Calculated properties

Q: What does DFT (LDA) give for CuInCl4 [P2/m] (under 2 GPa pressure)?
A: The volume is 19.9 Å³ per atom.

Q: What does PET-OMAD-S (machine-learned potential) give for Ge2SiN4 [I-42d] (-0.75% biaxial strain in the (100) plane)?
A: The volume is 10.6 Å³ per atom.

Task: estimate the DFT-PBEsol result for Zr10Al3As3 [P-62m] (with the lattice vectors of Zr10Al3Sb3).
Answer: density of states within about 0.4 eV of the Fermi level 0.627 states/eV per atom

Task: estimate the DFT-PBE result for rutile TiO2 [P42/mnm] (+3% biaxial strain in the (001) plane).
Answer: hole mass (harmonic mean over directions) 1.923 m_e, energy relative to the unstrained cell 18.12 meV/atom and mean in-plane stress, positive in tension 8.657 GPa
In experiments on unstrained TiO2 (anatase, I41/amd), the hole mass is 0.8 m_e.

Task: estimate the DFT-PBE result for HfVSiGe [Pmm2].
Answer: density of states within about 0.2 eV of the Fermi level 0.643 states/eV per atom

Task: estimate the DFT-PBEsol result for AgCu2Sn [Pmm2] (ε_[001] = -0.75%, uniaxial).
Answer: energy relative to the unstrained cell 0.159 meV/atom and uniaxial stress, positive in tension -0.554 GPa

Task: estimate the DFT-PBEsol result for wurtzite AlAs [P63mc] (-3.6% uniaxial strain along [11-20]) (remark: without LO-TO splitting).
Answer: highest zone-center phonon 368 cm⁻¹
In experiments on unstrained AlAs (zinc blende, F-43m), the highest zone-centre phonon is 363 cm⁻¹ (Raman).

Q: What does DFT-PBEsol give for a sheet of NbWS4 (+1% biaxial strain in its plane)?
A: The mean distance to the nearest neighbour is 2.417 Å, the height between the outermost atoms is 3.108 Å, the shortest distance from Nb to its first shell of neighbours is 2.444 Å and the longest distance from Nb to its first shell of neighbours is 2.471 Å.

Task: estimate the DFT (LDA) result for tetragonal MoB ((001) in-plane biaxial strain of -2.4%).
Answer: volume 9.7 Å³ per atom
Measurements on unstrained MoB (I41/amd) find a volume of 10.23 Å³/atom (diffraction).

Q: What does DFT (r2SCAN) give for YScSn [I4/mmm]?
A: The volume is 26.6 Å³ per atom.

Task: estimate the DFT-PBEsol result for ZnGeN2 [R3m] (under 15 GPa pressure).
Answer: lowest optical phonon at the zone centre (negative if imaginary) 109.9 cm⁻¹

Q: What does DFT (LDA) give for GaAlN2 [P3m1]?
A: The energy relative to the Pm structure is 3.89 meV/atom.

Task: estimate the DFT-PBE result for a sheet of VS2 (remark: doubtful: the gap is so narrow that the bands may be crossed or inverted).
Answer: calculated band gap 0.08 eV

Task: estimate the Stillinger-Weber (force field) result for Cd2ZnS2Se [Imm2] ((010) in-plane biaxial strain of -2.4%).
Answer: energy relative to the unstrained cell 12.26 meV/atom and mean in-plane stress, positive in tension -3.423 GPa

Task: estimate the MACE-MPA-0 (machine-learned potential) result for Ti2SiGe [C2/m] ((010) in-plane biaxial strain of -2.4%).
Answer: energy relative to the unstrained cell 10.25 meV/atom and mean in-plane stress, positive in tension -4.609 GPa

Task: estimate the DFT-PBE result for rock-salt ZrN [Fm-3m] (+2% uniaxial strain along [110]).
Answer: density of states within about 0.2 eV of the Fermi level 0.327 states/eV per atom and mean Fermi velocity 10.15 10⁵ m/s

Task: estimate the PET-MAD-S 1.6 (machine-learned potential) result for zinc-blende AlP [F-43m] ((110) in-plane biaxial strain of -1.2%).
Answer: lowest optical phonon at the zone centre (negative if imaginary) 441.4 cm⁻¹

Q: What does rev-vdW-DF2 give for NbMoSe4 [P-6m2] ((0001) in-plane biaxial strain of +1.5%)?
A: The density of states within about 0.2 eV of the Fermi level is 0.488 states/eV per atom, the energy relative to the unstrained cell is 5.302 meV/atom and the mean in-plane stress, positive in tension is 2.814 GPa.

Q: What does DFT-PBEsol give for Ge3SSe2 [Immm]?
A: The shear modulus (Hill average) is 50.51 GPa, the Young's modulus (Hill average) is 122.2 GPa, the Poisson's ratio (Hill average) is 0.210, the longitudinal speed of sound in a polycrystal is 5.091 km/s, the transverse speed of sound in a polycrystal is 3.086 km/s and the elastic Debye temperature is 366.4 K.

Q: What does DFT-PBE give for TeO2 [P43212]?
A: The lowest optical phonon at the zone centre (negative if imaginary) is 57.75 cm⁻¹.

Q: What does GW (G₀W₀@PBE) give for Ga3Al3P4As2 [Pmm2]?
A: The calculated smallest direct gap is 2.160 eV.

Task: estimate the MACE-MPA-0 (machine-learned potential) result for zincochromite (ZnCr2O4) ((001) in-plane biaxial strain of -2.4%) (remark: not the ground state; without LO-TO splitting).
Answer: highest zone-center phonon 633 cm⁻¹
In experiments on unstrained ZnCr2O4 (cubic spinel, Fd-3m), the highest zone-centre phonon is 692 cm⁻¹ (single crystal, Raman scattering).

Task: estimate the MACE-MPA-0 (machine-learned potential) result for Cs2MoCl6 [Fm-3m].
Answer: longitudinal speed of sound in a polycrystal 1.831 km/s, transverse speed of sound in a polycrystal 1.058 km/s and elastic Debye temperature 107.1 K

Task: estimate the RPBE result for VHfCN [P4/mmm] (remark: doubtful).
Answer: volume 11.2 Å³ per atom

Q: What does PBE+D4 give for In2SeS [P-3m1]?
A: The volume is 27.9 Å³ per atom.

Q: What does DFT-PBE give for a sheet of W3MoS8 (uniaxially strained in-plane by -2%, normal to a shortest lattice vector)?
A: The calculated smallest direct gap is 1.912 eV.

Task: estimate the DFT (r2SCAN) result for Co2AlPb2 [P-3m1].
Answer: density of states within about 0.2 eV of the Fermi level 0.788 states/eV per atom

Q: What does DFT-PBE give for RuNiCu2 [Cm] ((100) in-plane biaxial strain of -2%)?
A: The lattice constant a is 9.519 Å, the lattice constant b is 2.485 Å, the lattice constant c is 4.491 Å, the density is 9.943 g/cm³, the mean distance to the nearest neighbour is 2.485 Å and the shortest distance from Ni to its first shell of neighbours is 2.485 Å.

Q: What does DFT-PBE give for Ba2ZrFeO6 [Fm-3m] (under 6 GPa pressure)?
A: The shortest distance from Zr to its first shell of neighbours is 2.089 Å and the longest distance from Zr to its first shell of neighbours is 2.089 Å.

Task: estimate the GFN1-xTB (tight binding) result for SnSi3 [P3m1] (ε_[11-20] = -0.8%, uniaxial).
Answer: energy relative to the unstrained cell 0.441 meV/atom and uniaxial stress, positive in tension -0.763 GPa

Q: What does PBE+D3(BJ) give for ScIn2P2As [P-6m2] (under 1.5 GPa pressure)?
A: The density of states within about 0.2 eV of the Fermi level is 0.141 states/eV per atom.

Task: estimate the DFT-PBE result for TiNb3Co8 [P-4m2] (-1% biaxial strain in the (001) plane).
Answer: strain normal to the (001) plane 0.936 %